tetragonal intermetallic TiCd2 [P4/nmm] (at the lattice parameters of TiAg2) was studied in DFT-PBEsol, where its DOS within ~0.2 eV of EF equals 0.623 states/eV per atom, its direction-averaged Drude plasma frequency equals 4.817 eV, its unscreened plasma energy in the basal plane equals 4.990 eV, its intraband plasma frequency ωp (E ∥ c) equals 4.450 eV, its orientation-averaged ρλ product equals 12.08 10⁻¹⁶ Ω m² and its ρ0λ within the basal plane equals 11.59 10⁻¹⁶ Ω m².

cubic barium titanium tin sulfide (Ba2TiSnS6) [Fm-3m] was studied in v2-sregTM, where its DOS within ~0.2 eV of EF equals 0.183 states/eV per atom.

La4PAsSb2 [P2/m] (-0.5% uniaxial strain along [001]) was studied in DFT-r2SCAN, where its DOS within ~0.2 eV of EF equals 0.070 states/eV per atom, its elastic strain energy equals 0.206 meV atom⁻¹ and its uniaxial stress σ (positive in tension) equals -0.410 GPa.

NbWSSe3 [P3m1] (+1.6% biaxial strain in the (0001) plane) was studied in r2SCAN+D3(BJ), where its DOS within ~0.2 eV of EF equals 0.521 states/eV per atom, its elastic strain energy equals 7.517 meV atom⁻¹ and its average in-plane normal stress (+ tensile, − compressive) equals 3.561 GPa.

TiAlC2 [P4/mmm] was studied in revTPSS, where its DOS within ~0.2 eV of EF equals 0.520 states/eV per atom and its Fermi velocity averaged over the Fermi surface equals 4.359 10⁵ m/s.

trigonal yttrium scandium gold germanide (YScAu2Ge2) [P3m1] was studied in DFT-r2SCAN (remark: doubtful: the average over energy may be far from the value at the Fermi level itself, and can even change the other way), where its DOS within ~0.2 eV of EF equals 0.333 states/eV per atom.

tetragonal barium manganese antimonide (BaMn2Sb2) [I4/mmm] (under uniaxial strain of +3% in the [100] direction) was studied in vdW-DF-C09 (remark: not the ground state), where its DOS within ~0.2 eV of EF equals 0.854 states/eV per atom, its spin polarisation in the vicinity of the Fermi level equals -43.98 % and its max. atomic spin moment ms equals 3.457 μ_B. As measured, BaMn2Sb2 (I4/mmm) has an ordered moment of 3.83 μB (for Mn, at 6 K, by neutron diffraction, on a single crystal).

Within DFT (LDA), TiAgSn [F-43m] (on the lattice of ScAgSn) is found to have a DOS within ~0.2 eV of EF of 1.516 states/eV per atom, a Fermi velocity averaged over the Fermi surface of 1.643 10⁵ m/s, a spin polarisation in the vicinity of the Fermi level of 53.44 % and a max. atomic spin moment ms of 0.451 μ_B.